Mg1 O2 S1 V1 (#123) by DFT (PBE) -> V/N 13.8 Å³/atom
Ba2InNbO6 (P4/mmm), +1% biaxial strain in the (001) plane by DFT (PBEsol) -> lattice constant a 4.162 Å, cell length c 8.328 Å, ρ 6.657 g cm⁻³, mean nearest-neighbor separation 2.183 Å, shortest center-to-vertex distance in the Ba coordination polyhedron 2.838 Å, largest Ba–ligand distance in the first coordination shell 3.054 Å
rock-salt lead telluride by DFT (PBEsol) -> V/N 33.3 Å³/atom [lab value: volume = 33.60 Å³/atom (diffraction)]
ordered VS₁.₅Te₀.₅ (#156) by PBE+D3(BJ) -> density of states N(E) averaged over approximately EF ± 0.2 eV 0.605 states/eV per atom, degree of spin polarisation around EF -46.17 %, max. atomic spin moment ms 0.763 μ_B
O2 Sc2 Te1 (#139) by MACE-MPA-0 (machine-learned potential) -> formation enthalpy -2.86 eV/atom
Co1 Cu1 Ni1 (#8) by EAM (force field) -> Voigt–Reuss–Hill shear modulus 66.29 GPa, isotropic Young's modulus in the Voigt–Reuss–Hill (VRH) scheme 172.8 GPa, ν (Hill average) 0.303, polycrystalline longitudinal elastic wave velocity vl 5.153 km s⁻¹, transverse sound velocity vt of the polycrystalline aggregate 2.737 km s⁻¹, elastic-constant Debye temperature TD 405.4 K
ordered Ta₀.₅Nb₀.₅P (#156) by DFT (PBE) -> ρ 7.123 g cm⁻³, mean nearest-neighbor separation 2.418 Å, lattice constant a 3.426 Å, cell length c 23.10 Å, average distance from the P site to its 4 nearest neighbors 2.436 Å
Ge3 Si1 Sn2 (#8) by GFN1-xTB (tight binding) -> V/N 26.3 Å³/atom
ordered Ga₀.₅Al₀.₅N (#26) by DFT (PBEsol) -> electron band mass 0.24 m_e
Au1 Co1 Cu2 P2 (#31) by PET-OMat-S (machine-learned potential) -> lowest zone-center optical phonon frequency (negative if imaginary) 31.30 cm⁻¹
tungsten trioxide (#63), +1.5% [001]/[100] shear strain by DFT (PBE) -> mean nearest-neighbor separation 1.823 Å, shortest center-to-vertex distance in the O coordination polyhedron 1.794 Å, largest O–ligand distance in the first coordination shell 1.911 Å
Cd6 Se5 Te1 (#8) by r2SCAN meta-GGA -> lattice constant a 22.80 Å, cell parameter along the b axis 4.394 Å, cell length c 7.167 Å, ρ 5.535 g cm⁻³, mean nearest-neighbor separation 2.670 Å, β angle of the conventional unit cell 90.03 °